Calculated properties

LDA run on HfZrO4 in Pmmn, shear strain of +2.25% between the [010] and [100] directions finished: calculated energy gap = 4.07 eV
SevenNet-0 (machine-learned potential) run on Sn2Si2Ge in Cm finished: average volume per atom = 26.8 Å³/atom
r2SCAN run on HfTaAl2 in Cmmm, on the lattice of TiTaAl2 finished: electronic DOS in a window of about ±0.2 eV centered on the Fermi energy = 0.476 states/eV per atom, mean Fermi velocity ⟨v_F⟩ = 5.809 10⁵ m/s, unscreened plasma energy averaged over polarisation directions = 5.998 eV, product of resistivity and electron mean free path, averaged over directions = 9.791 10⁻¹⁶ Ω m²
HSE06 run on Ga4As3Sb in Amm2 finished: calculated E_g (direct) = 0.604 eV; vs experiment: GaAs0.75Sb0.25 (alloy, F-43m): band gap 1.08 eV (film, 300 K, photoemission)
r2SCAN run on rutile-type MgH2, at a pressure of 1.5 GPa finished: K_0 = 59 GPa; vs experiment: MgH2 (TiO2 type, P42/mnm) at ambient pressure: bulk modulus 45 GPa
r2SCAN run on RuCuGa2 in P4/mmm finished: theoretical density = 9.462 g/cm^3, mean NN distance = 2.588 Å, unit-cell parameter a = 4.187 Å, lattice parameter c = 3.043 Å, ⟨d_NN⟩ (Cu site, 8-fold coordination) = 2.588 Å
LDA run on Sn7Si in R3m finished: electronic DOS in a window of about ±0.2 eV centered on the Fermi energy = 0.042 states/eV per atom
optB88-vdW run on CaMgSi in P6_3mc (remark: doubtful: it includes the strain energy of another functional's geometry) finished: E_f = -0.42 eV per atom
mBEEF run on FeCo2Pt in P4/mmm finished: electronic DOS in a window of about ±0.2 eV centered on the Fermi energy = 0.637 states/eV per atom, mean Fermi velocity ⟨v_F⟩ = 4.244 10⁵ m/s, electron spin polarization in an energy window around E_F = -68.43 %, maximum local spin moment = 3.137 μB
optB88-vdW run on rock-salt InN in Fm-3m, -1.6% biaxial strain in the (110) plane (remark: without LO-TO splitting) finished: maximum zone-center phonon frequency (no LO-TO splitting) = 295 cm⁻¹; vs experiment: InN (F-43m): highest zone-centre phonon 457 cm⁻¹ (film, Raman scattering)
HSE06 run on Li3IrO4 in Cmmm (remark: not the ground state) finished: net spin moment = 0.25 Bohr magnetons per atom
r2SCAN run on TaMoGe2Si2 in Amm2 finished: average volume per atom = 14.8 Å³/atom
r2SCAN run on PbSnS2 in R-3m, +1% isotropic strain within the (0001) plane finished: E_strained − E_unstrained = 1.263 meV atom⁻¹, ⟨σ_∥⟩ (tension positive) = 0.842 GPa
LDA run on Ca2MgN2 in C2/m, +0.5% isotropic strain within the (001) plane finished: E_strained − E_unstrained = 0.435 meV atom⁻¹, ⟨σ_∥⟩ (tension positive) = 0.789 GPa
r2SCANh run on AgGeP in R3m finished: calculated energy gap = 1.45 eV
r2SCAN run on AlBP2 in P3m1, at 1.5 GPa finished: unit-cell parameter a = 3.491 Å, lattice parameter c = 5.969 Å, theoretical density = 2.630 g/cm^3, mean NN distance = 2.080 Å, d_min(Al–first shell) = 2.252 Å, distance from Al to its farthest first-shell neighbor = 2.363 Å
PBEsol run on AlB3N4 in P-4m2, uniaxial [110] strain of -1.5% finished: calculated energy gap = 2.92 eV
PET-OMAD-S (machine-learned potential) run on Sc3MoRu2 in P4/mmm finished: elastic stiffness constant C44 = 45.70 GPa, Poisson's ratio (Hill) = 0.354, longitudinal wave velocity of the polycrystalline aggregate = 5.068 km/s, polycrystalline transverse sound velocity = 2.410 km/s, Θ_D (elastic) = 316.9 K
LDA run on Cu2CaGeS2Te2 in Fmm2 (remark: doubtful) finished: average electron effective mass = 0.16 m₀
vdW-DF-cx run on CaCuAl6 in P4/mmm finished: average volume per atom = 18.8 Å³/atom
mBEEF run on Be in P6_3/mmc finished: electronic DOS in a window of about ±0.4 eV centered on the Fermi energy = 0.058 states/eV per atom
TM run on GePb5C2 in P3m1 finished: average volume per atom = 25.3 Å³/atom
HSE06 run on Ta2CB in P-3m1, using the Ta2CN cell parameters finished: electronic DOS in a window of about ±0.2 eV centered on the Fermi energy = 0.496 states/eV per atom
HSE06 run on Zr3CN2 in Immm finished: calculated energy gap = 0.00 eV